First-principles data

Compound; Space group; Case; Theory; Remark; Highest zone-center phonon [cm-1]; lab value
VTe2; P-6m2; -1% biaxial strain in the (0001) plane; r²SCAN+rVV10; without LO-TO splitting; 307; -
alpha-VIr; Cmmm; +2.4% [010] uniaxial strain, lateral dimensions fixed; SG4; without LO-TO splitting; 326; -
Pb2CdSnSe4; R-3m; -; r2SCAN; without LO-TO splitting; 159; -
cassiterite (tin(IV) oxide); -; (100)-plane biaxial strain: +1.5%, cell clamped out of plane; PBEsol; without LO-TO splitting; 698; unstrained SnO2 (rutile, P42/mnm): highest zone-centre phonon = 779.2 cm⁻¹ (powder, Raman)